{"compound": "TaNbSi2N6", "space_group": "P21/c", "method": "r²SCAN", "E_form [eV/atom]": -1.18}
{"compound": "orthorhombic Ti2GeO5", "space_group": "Imma, No. 74", "method": "r2SCAN+U", "E_form [eV/atom]": -2.80}
{"compound": "orthorhombic LaRhB", "space_group": "Pnma, No. 62", "method": "r²SCAN", "E_form [eV/atom]": -0.54}
{"compound": "monoclinic Li5NbO4", "space_group": "P2/c, No. 13", "method": "r²SCAN", "E_form [eV/atom]": -2.09}
{"compound": "monoclinic Cu2TaAl", "space_group": "Cm, No. 8", "method": "r²SCAN", "E_form [eV/atom]": -0.22}
{"compound": "triclinic V2SiSe5", "space_group": "P-1, No. 2", "method": "r2SCAN+rVV10", "E_form [eV/atom]": -0.78}
{"compound": "tetragonal GeS2", "space_group": "I4_1, No. 80", "method": "HSE06", "E_form [eV/atom]": -0.36, "lab value": "GeS2 (P21/c): formation enthalpy = -125 kJ/mol (at 298 K, by fluorine bomb calorimetry)"}
{"compound": "trigonal Zn2GeN2", "space_group": "P3m1, No. 156", "method": "r²SCAN", "E_form [eV/atom]": 0.12}
{"compound": "trigonal FeAlTiTe4", "space_group": "P3m1, No. 156", "method": "r²SCAN", "E_form [eV/atom]": -0.44}
{"compound": "In2WO5(O2)", "space_group": "Pna21", "method": "r2SCAN+rVV10", "E_form [eV/atom]": -1.75}
{"compound": "orthorhombic Hf2Ag3B3", "space_group": "Cmcm, No. 63", "method": "r²SCAN", "E_form [eV/atom]": -0.60}
{"compound": "rhombohedral Co2MnWO6", "space_group": "R3, No. 146", "method": "r2SCAN+U", "E_form [eV/atom]": -1.80}
{"compound": "monoclinic B3P3N8", "space_group": "C2, No. 5", "method": "HSE06", "E_form [eV/atom]": -0.57}
{"compound": "trigonal Sr3TaO5", "space_group": "P3, No. 143", "method": "r²SCAN", "E_form [eV/atom]": -3.05}
{"compound": "triclinic (H3O)Mn(HSO4)(O2)(SO4)·4H2O", "space_group": "P-1, No. 2", "method": "r2SCAN+U+rVV10", "E_form [eV/atom]": -1.19}
{"compound": "cubic ScPtAs", "space_group": "F-43m, No. 216", "method": "r2SCAN+rVV10", "E_form [eV/atom]": -1.24}